With DFT (PBEsol), we obtain for rock-salt LiBr a V/N of 19.8 Å³ per atom. As measured, LiBr (Fm-3m) has a volume of 20.81 Å³/atom (diffraction).
With DFT (LDA), we obtain for gamma-GaSe (under uniaxial strain of +1% in the [11̄00] direction) a V/N of 23.5 Å³ per atom. When unstrained GaSe (P63/mmc) is measured, the volume is 24.24 Å³/atom (diffraction).
Calculations on Sr₂CaRuS₆ [I4/m] with PBEsol+DMFT yield a largest paramagnetic-state d-shell local moment at long times of 0.066 Bohr magnetons and a maximum short-time (τ = 0) d-shell moment of 1.227 Bohr magnetons.
With r2SCAN+D3(BJ), we obtain for ZrSnPtS₆ [Cm] a ρ_calc of 5.155 g/cm^3, a mean nearest-neighbour (NN) spacing of 2.458 angstrom, an a-axis lattice constant of 18.28 angstrom, a cell parameter along the b axis of 3.625 angstrom, a lattice parameter c of 5.810 angstrom and a β angle of the conventional unit cell of 90.73 °.
Calculations on Pb₃Zn₂HgTe₆ [C2/m] (in the Pb₃Sn₂HgTe₆ lattice) with DFT (r2SCAN) (remark: without LO-TO splitting) yield a highest-frequency Γ mode without LO–TO splitting of 181 cm^-1.
With AM05, we obtain for Mg₅ZnS₂Te₄ [P3m1] a formation energy from the elements of -0.87 eV/atom.
With DFT (PBEsol), we obtain for Nb₃C [Cmcm] a V/N of 14.1 Å³ per atom.
With r2SCAN+SOC, we obtain for ZrPtNiGa [P6̄m2] a V/N of 15.9 Å³ per atom.
With DFT (PBEsol), we obtain for TiAs [P6̄m2] (-1% (0001) biaxial strain) a lowest zone-centre optic mode frequency (negative when imaginary) of 261.3 cm^-1.
Calculations on Mn₂B₂Si [Cmmm] (-0.8% (001) biaxial strain) with PET-OMat-S (machine-learned potential) yield a V/N of 8.7 Å³ per atom.
With DFT (PBEsol), we obtain for Sn₂PbSiO₈ [Imm2] (remark: without LO-TO splitting) a highest-frequency Γ mode without LO–TO splitting of 768 cm^-1.
Calculations on AgCu₅ [P6̄2m] (in the AgZn₅ lattice) with DFT (r2SCAN) yield a mean nearest-neighbour (NN) spacing of 2.600 angstrom and a mean Cu-site bond distance (CN = 12) of 2.739 angstrom.
With DFT (r2SCAN), we obtain for TiZnNi₆ [Cmmm] a ρ_calc of 8.603 g/cm^3, a mean nearest-neighbour (NN) spacing of 2.497 angstrom, an a-axis lattice constant of 5.088 angstrom, a cell parameter along the b axis of 6.957 angstrom, a lattice parameter c of 5.076 angstrom and a mean Zn-site bond distance (CN = 12) of 2.509 angstrom.
Calculations on IrNi₂InB [P4/mmm] with DFT (PBEsol) yield a V/N of 12.5 Å³ per atom.
Calculations on Sn₂SiGe₃ [Cm] with DFT (r2SCAN) yield a lowest zone-centre optic mode frequency (negative when imaginary) of 65.66 cm^-1, an orientation-averaged phonon thermal conductivity at 300 K of 25.18 W m⁻¹ K⁻¹ and an isotropic average of the lattice thermal conductivity tensor at 300 K in the absence of isotopic disorder of 27.75 W m⁻¹ K⁻¹.
With TPSSh, we obtain for h-MgO (+1.5% (112̄0) biaxial strain) a calculated band-gap energy of 4.24 eV. When unstrained MgO (rock-salt, Fm-3m) is measured, the band gap is 7.8 eV (approximate).
Calculations on In3B2AsSb4 [R3m] with vdW-DF3-opt1 (remark: doubtful: it includes the strain energy of another functional's geometry) yield a formation energy from the elements of 0.31 eV/atom.
Calculations on Na2CuPS4 [I-4] with DFT (PBEsol) yield a polycrystalline shear modulus in the Voigt-Reuss-Hill approximation of 9.79 GPa, an E_Hill of 26.92 GPa, a c11 of 69.84 GPa, a c12 of 30.90 GPa, a c13 of 35.11 GPa and a c33 of 31.58 GPa.
With PET-OMAD-S (machine-learned potential), we obtain for HfTiLi [P4/nmm] (remark: without LO-TO splitting) a highest-frequency Γ mode without LO–TO splitting of 353 cm^-1.
With r2SCAN-L, we obtain for rock-salt LaS [Fm3̄m] an electronic density of states near the Fermi level (within about 0.4 eV) of 0.560 states/eV per atom.
With DFT (PBEsol), we obtain for BaPbTi₂O₆ [P4mm] a lowest zone-centre optic mode frequency (negative when imaginary) of -92.11 cm^-1.
With DFT (PBEsol), we obtain for HgTe [F4̄3m] (under 4 GPa pressure) a polycrystalline P-wave velocity of 3.027 km/s, a transverse elastic wave velocity in the polycrystal of 1.200 km/s and a Debye temperature from elastic wave velocities of 127.5 K. Experimentally, HgTe (F-43m) at ambient pressure has a longitudinal speed of sound of 2.76 km/s (298 K). Experimentally, HgTe (zinc blende, F-43m) at ambient pressure has a Debye temperature of 142 K (from elastic constants).
With DFT (PBEsol), we obtain for InGa₅As₃Sb₃ [P3m1] a bulk elastic modulus of 57 GPa.
With DFT (r2SCAN), we obtain for B2 PdAl [Pm3̄m] (+1.2% (001) biaxial strain) an electronic density of states near the Fermi level (within about 0.2 eV) of 0.301 states/eV per atom and a mean carrier speed at the Fermi energy of 10.95 10⁵ m/s.